First-principles data

crystal; space group; case; functional; result; lab value
orthorhombic HfTiCl4; #31; -; HSE06 hybrid DFT; theoretical minimum vertical gap between the valence and conduction bands 1.07 eV; -
NbO2I; Pnma; -; HSE06 hybrid DFT; theoretical minimum vertical gap between the valence and conduction bands 1.90 eV; -
trigonal Li2ICl; #156; -; HSE06 hybrid DFT; theoretical minimum vertical gap between the valence and conduction bands 5.01 eV; -
monoclinic Si3H2S; #11; -; HSE06+D3; "theoretical minimum vertical gap between the valence and conduction bands 1.80 eV; density 1.83 g/cm^3"; -
InGaHfS5; P-3m1; -; HSE06 hybrid DFT; theoretical minimum vertical gap between the valence and conduction bands 1.59 eV; -
trigonal NaGeAsTe3; #156; -; HSE06 hybrid DFT; theoretical minimum vertical gap between the valence and conduction bands 1.07 eV; -
tetragonal ZnInAlS4; #82; -; r2SCAN+rVV10; theoretical minimum vertical gap between the valence and conduction bands 2.70 eV; -
orthorhombic ZnP2; #33; -; r2SCANh; "theoretical minimum vertical gap between the valence and conduction bands 2.55 eV; density 3.58 g/cm^3"; "ZnP2 (P43212): smallest direct gap = 2.46 eV (at an unstated temperature); ZnP2 (β, monoclinic, P21/c): density = 3.55 g/cm³"
rhombohedral LiTlO2; #166; -; HSE06 hybrid DFT; theoretical minimum vertical gap between the valence and conduction bands 2.16 eV; -
MgHg2ZnS4; P2221; -; HSE06 hybrid DFT; theoretical minimum vertical gap between the valence and conduction bands 1.60 eV; -
LuOF; P21/c; -; r2SCAN meta-GGA; theoretical minimum vertical gap between the valence and conduction bands 5.29 eV; -
anti-K2NiF4-type Ba4Bi2O; -; -; HSE06 hybrid DFT; theoretical minimum vertical gap between the valence and conduction bands 1.05 eV; -
monoclinic BaPb(CO3)2; #6; -; r2SCAN meta-GGA; theoretical minimum vertical gap between the valence and conduction bands 4.65 eV; -
triclinic Ag2WO4; #1; -; HSE06 hybrid DFT; theoretical minimum vertical gap between the valence and conduction bands 3.04 eV; Ag2WO4 (Fd-3m): band gap = 3.21 eV (powder, diffuse reflectance)
trigonal BaTiWO6; #149; -; HSE06 hybrid DFT; "theoretical minimum vertical gap between the valence and conduction bands 4.80 eV; density 5.80 g/cm^3"; -
monoclinic CaMn2Bi2; #11; -; HSE06 hybrid DFT; theoretical minimum vertical gap between the valence and conduction bands 0.57 eV; -
tetragonal Na2PdCl4; #87; nonmagnetic calculation; r2SCAN meta-GGA; theoretical minimum vertical gap between the valence and conduction bands 1.86 eV; -
Cs2(NO2)Cl; Amm2; -; HSE06+D3; "theoretical minimum vertical gap between the valence and conduction bands 4.81 eV; density 3.87 g/cm^3; energy above the lowest-energy combination of other phases 13 meV/atom"; -
orthorhombic Ti2N2IBr; #63; -; HSE06 hybrid DFT; theoretical minimum vertical gap between the valence and conduction bands 0.66 eV; -
monoclinic Lu(BF4)F2; #11; -; HSE06 hybrid DFT; theoretical minimum vertical gap between the valence and conduction bands 9.66 eV; -
Rb2HgF4; I4/mmm; -; HSE06 hybrid DFT; theoretical minimum vertical gap between the valence and conduction bands 5.26 eV; -
monoclinic LaBi2Te2I5; #11; -; HSE06+D3; "theoretical minimum vertical gap between the valence and conduction bands 1.26 eV; density 6.37 g/cm^3; energy above the lowest-energy combination of other phases 36 meV/atom"; -
cubic PdSiSe; #198; -; DFT-LDA; theoretical minimum vertical gap between the valence and conduction bands 0.78 eV; -
tetragonal Ga2GeTe; #122; -; HSE06 hybrid DFT; theoretical minimum vertical gap between the valence and conduction bands 1.03 eV; -
HfSeS; P3m1; -; HSE06 hybrid DFT; theoretical minimum vertical gap between the valence and conduction bands 2.45 eV; -
trigonal LiIrSe2; #164; -; HSE06 hybrid DFT; theoretical minimum vertical gap between the valence and conduction bands 1.81 eV; -
monoclinic XeICl; #14; -; r2SCAN+rVV10; theoretical minimum vertical gap between the valence and conduction bands 1.74 eV; -
GaAlS2; P3m1; -; HSE06 hybrid DFT; theoretical minimum vertical gap between the valence and conduction bands 2.96 eV; -
NaAlSiSe4; I222; -; r2SCAN+rVV10; theoretical minimum vertical gap between the valence and conduction bands 2.53 eV; -
monoclinic Li2CS3; #15; -; r2SCAN meta-GGA; theoretical minimum vertical gap between the valence and conduction bands 2.04 eV; -
orthorhombic Li3WO3N; #31; -; HSE06 hybrid DFT; "theoretical minimum vertical gap between the valence and conduction bands 5.93 eV; theoretical E_g^SOC 5.69 eV"; -
hexagonal Tl3BO3; #176; -; HSE06 hybrid DFT; theoretical minimum vertical gap between the valence and conduction bands 2.28 eV; -